compound  space group  case  functional  remark  result  measured
MgZn6Se7  R3m  -  PBE  -  hole conductivity effective mass (directional harmonic mean) 0.268 m_e  -
cubic SrTiO3  Pm-3m  at 10 GPa  PBEsol  -  lattice parameter a 3.833 Å; mass per unit volume 5.409 g cm⁻³; mean nearest-neighbour (NN) spacing 2.075 Å; shortest bond length from Sr to its first coordination sphere 2.711 Å; maximum first-shell bond length around strontium 2.711 Å; volumetric strain -4.738 %  SrTiO3 (Pm-3m) at ambient pressure: density 5.13 g/cm³ (specific gravity); SrTiO3 (cubic perovskite, Pm-3m) at ambient pressure: a = 3.904 Å
rhombohedral GaAl2InO6  R3  -  HSE06@PBE  -  calculated smallest valence-to-conduction band gap at the same k-point 5.122 eV  -
monoclinic La3TiO6  Pm  -  PBE  -  max. atomic spin moment ms 0.589 μB  -
rhombohedral K2O6BrCl  R3m  -  PBEsol  -  electron band mass 0.98 m_e  -
monoclinic KY2AgO4  C2/m  -2.4% (010) biaxial strain  r2SCAN  -  calculated bandgap energy 2.7 eV  -
monoclinic SiGeF8  C2/m  -  PBE0  -  calculated smallest valence-to-conduction band gap at the same k-point 7.591 eV  -
zinc blende boron monophosphide  F-43m  +2.25% (001) biaxial strain  r²SCAN+D3(BJ)-ATM  without LO-TO splitting  highest optical phonon frequency at Γ 799 cm⁻¹  unstrained BP (zinc blende, F-43m): highest zone-centre phonon 794 cm⁻¹ (300 K, Raman scattering)
orthorhombic In2SeS  Pmn21  -  PBE  -  atomic volume 28 Å^3/atom  -
tetragonal Ti4CP  I-4m2  -  SevenNet-l3i5 (machine-learned potential)  -  modulus of rigidity (Hill average) 43.16 GPa; VRH Young's modulus 112.4 GPa; elastic stiffness coefficient c11 270.9 GPa; elastic stiffness coefficient c12 39.15 GPa; elastic stiffness coefficient c13 37.74 GPa; elastic stiffness coefficient c33 128.6 GPa  -
tetragonal Cs2CuInBr6  P4/mmm  -  SevenNet-l3i5 (machine-learned potential)  -  atomic volume 34 Å^3/atom  -
trigonal ZrSi5C3Ge3  P3m1  -  r2SCAN  -  average DOS within approximately ±0.4 eV of the Fermi level 0.217 states/eV per atom  -
LaSc2BiO6  R3  -  HSE06  -  calculated smallest valence-to-conduction band gap at the same k-point 4.206 eV  -
BiNbO4  P-4m2  -  PBE  -  calculated smallest valence-to-conduction band gap at the same k-point 0.869 eV  BiNbO4 (P-1): band gap 3.36 eV (powder, diffuse reflectance)
Mo4AlS8  F-43m  +1.5% biaxial strain in the (001) plane  MACE-MPA-0 (machine-learned potential)  -  atomic volume 18 Å^3/atom  unstrained Mo4AlS8 (F-43m): volume 17.65 Å³/atom (diffraction)
InSbTe3  -  atomically thin sheet, both in-plane lattice constants changed by +3%  BLYP  doubtful  average DOS within approximately ±0.2 eV of the Fermi level 0.094 states/eV per atom  -